Simulation summary

DFT (r2SCAN) run on Al2CS in P-4m2 finished: polaron mass for holes = 0.87 m_e
r2SCAN+rVV10 with HSE06 band edges run on MgCd7Te8 in F-43m, interstitial Cd (remark: further charges may be stable) finished: (2+/0) CTL above the VBM = 1.43 eV, (2+/0) CTL below the CBM = 0.33 eV
DFT (r2SCAN) run on OsNiLa in Imma finished: electric field gradient (EFG) Vzz at osmium nuclei = -19.6 ×10²¹ V/m², asymmetry parameter η of the Os EFG tensor = 0.58, absolute value of the nuclear quadrupole coupling constant of osmium = 407 MHz, highest-frequency Os NQR line = 214 MHz
DFT (r2SCAN) run on HfCo3Al2 in P4/mmm finished: Curie-Weiss temperature θCW = -4.3 K
DFT (r2SCAN) run on AlIrMg2 in P63/mmc finished: absolute value of the nuclear quadrupole coupling constant of iridium = 172 MHz, highest-frequency Ir NQR line = 86.2 MHz
DFT (r2SCAN) run on 33R-carborundum (remark: signs depend on the cell's orientation) finished: linear electrooptic coefficient r13 (ionic term) = -0.26 pm/V, linear electrooptic coefficient r33 (ionic term) = 0.68 pm/V, linear electrooptic coefficient r22 (ionic term) = 0.03 pm/V
r2SCAN with HSE06 band edges run on CuLuSrS3 in Cmcm, Mn_Cu, in the growth regime where the defect forms most readily (remark: further charges may be stable) finished: formation energy (EF = Eg/2) = 0.53 eV
DFT (r2SCAN) run on Ba2Ir2Al3 in C2/m finished: absolute value of the nuclear quadrupole coupling constant of iridium = 608 MHz, highest-frequency Ir NQR line = 347 MHz
r2SCAN+U run on CeH2CP2O6 in C2/m, at T = 600 K finished: percent of heat-carrying phonon scattering due to four-phonon processes = 16, 100 × κC/(κP + κC) = 18
DFT (r2SCAN) run on Zn2AuLa in Amm2, 197Au Mössbauer spectrum finished: nuclear quadrupole splitting of Au = 1.30 mm/s, electric field gradient (EFG) Vzz at gold nuclei = 12.1 ×10²¹ V/m², asymmetry parameter η of the Au EFG tensor = 0.21
DFT (r2SCAN) run on Ti2NbPt in Ama2 finished: electric field gradient (EFG) Vzz at platinum nuclei = -2.91 ×10²¹ V/m², asymmetry parameter η of the Pt EFG tensor = 0.23
DFT (r2SCAN) run on AlGaIr2Mn2Ta2 in P-4m2 finished: electric field gradient (EFG) Vzz at iridium nuclei = -2.51 ×10²¹ V/m², asymmetry parameter η of the Ir EFG tensor = 0.93
DFT (r2SCAN) run on non-crystalline cobalt-zirconium (83 at.% Co and 17 at.% Zr) (remark: a learned potential made the glass; the density missed its lab check) finished: mean coordination by solid-angle shells = 12.385, mean bond length by solid-angle shells = 2.623 Å
hybrid DFT (HSE06) run on NpNa3F8 in I4/mmm finished: calculated minimum direct energy gap = 3.37 eV
r2SCAN+rVV10 with HSE06 band edges run on I-42d AgAlTe2(110) on Fm-3m PbSe(110) (remark: this method missed its lab check) finished: conduction band offset Ec(AgAlTe2) − Ec(PbSe) = 1.58 eV
r2SCAN+SOC run on RhCsF6 in R-3 finished: rhodium orbital moment m_orb for the [1 0.79 −0.54] spin direction = 0.141 Bohr magnetons, fluorine orbital moment m_orb for the [1 0.79 −0.54] spin direction = 0.016 Bohr magnetons, rhodium orbital moment m_orb for the [−0.51 1 −0.03] spin direction = 0.140 Bohr magnetons, fluorine orbital moment m_orb for the [−0.51 1 −0.03] spin direction = 0.013 Bohr magnetons
r2SCAN with HSE06 band edges run on Al4GaP5 in Imm2, Al_i, in the growth regime where the defect forms most readily (remark: further charges may be stable) finished: ΔEf(q = +1) with the Fermi energy at the VBM = 1.63 eV
DFT (r2SCAN) run on Ir2V2La in I4/mmm finished: electric field gradient (EFG) Vzz at iridium nuclei = -22.7 ×10²¹ V/m², asymmetry parameter η of the Ir EFG tensor = 0.00, absolute value of the nuclear quadrupole coupling constant of iridium = 448 MHz, highest-frequency Ir NQR line = 224 MHz
DFT (r2SCAN) run on dithorium trisulfide in Pnma finished: Curie point = 17 K, mean-field estimate of the ordering temperature = 21 K, Curie-Weiss temperature θCW = 20 K, magnon energy bandwidth = 93 meV, spin-wave stiffness constant D = 424 meV Å², A_exch = 0.41 pJ/m
DFT (r2SCAN) run on IrLiK2H6 in P-3m1 finished: electric field gradient (EFG) Vzz at iridium nuclei = 0.79 ×10²¹ V/m², asymmetry parameter η of the Ir EFG tensor = 0.00, absolute value of the nuclear quadrupole coupling constant of iridium = 15.6 MHz, highest-frequency Ir NQR line = 7.80 MHz
r2SCAN with hybrid band edges run on amorphous Nb1O1.52N0.65 on monolayer MoTe2 (remark: a learned potential made the glass; this method failed its lab check) finished: conduction band offset Ec(Nb1O1.52N0.65) − Ec(MoTe2) = -0.492 eV
GW (G₀W₀@r2SCAN) run on Fe2TiSi in Fm-3m finished: calculated minimum direct energy gap = 0.75 eV [measured: Fe2TiSi (full Heusler L2_1, Fm-3m): band gap = 0.4 eV (film, 300 K, optical absorption)]
DFT (r2SCAN) run on Mn2TaB4 in Immm finished: minimum unscreened ħω_p over polarizations = 3.74 eV, lowest plasmon excitation energy = 23.39 eV, hyperbolic bandwidth = 0.00 eV
r2SCAN+rVV10 run on PuTl2S2Cl2 in Cmcm finished: site-resolved magnetic moment (Pu) = 3.96 Bohr magnetons
DFT (r2SCAN) run on AuRu2Pa in P4/mmm, 197Au Mössbauer spectrum finished: nuclear quadrupole splitting of Au = -1.04 mm/s, electric field gradient (EFG) Vzz at gold nuclei = -9.82 ×10²¹ V/m², asymmetry parameter η of the Au EFG tensor = 0.00
DFT (r2SCAN) run on LaAu4In in F-43m finished: electric field gradient (EFG) Vzz at gold nuclei = -21.6 ×10²¹ V/m², asymmetry parameter η of the Au EFG tensor = 0.00, absolute value of the nuclear quadrupole coupling constant of gold = 286 MHz, highest-frequency Au NQR line = 143 MHz
r2SCAN+rVV10 with HSE06 band edges run on C12H16CaK2N12O16 in C2/m, V_H, crystallographic position 8j, x/a = 0.18, y/b = 0.31, z/c = 0.17 finished: number of singly occupied orbitals in the +1 charge state = 0.00, number of singly occupied orbitals in the 0 charge state = 1, number of singly occupied orbitals in the -1 charge state = 0.00
DFT (r2SCAN) run on BiCeLi2Se4 in P2/m finished: calculated band gap = 0.72 eV
DFT (r2SCAN) run on CdHg2Ti in P4/mmm finished: Curie point = 92 K, mean-field estimate of the ordering temperature = 110 K, Curie-Weiss temperature θCW = 110 K, magnon energy bandwidth = 126 meV
hybrid DFT (HSE06) run on Bi2TmNa3S6 in C2/m (remark: 4f levels left out) finished: calculated energy gap including spin-orbit interaction = 2.10 eV, calculated spin-orbit-corrected direct band-gap energy = 2.30 eV
r2SCAN+SOC run on Co2Pt7 in Fmmm finished: μ_orb of Co (spins ∥ b) = 0.029 Bohr magnetons, cobalt orbital moment m_orb for S ∥ c = 0.054 Bohr magnetons
DFT (r2SCAN) run on AuIr2Y5 in I4/mcm, 197Au Mössbauer spectrum finished: nuclear quadrupole splitting of Au = -0.09 mm/s, electric field gradient (EFG) Vzz at gold nuclei = -0.84 ×10²¹ V/m², asymmetry parameter η of the Au EFG tensor = 0.00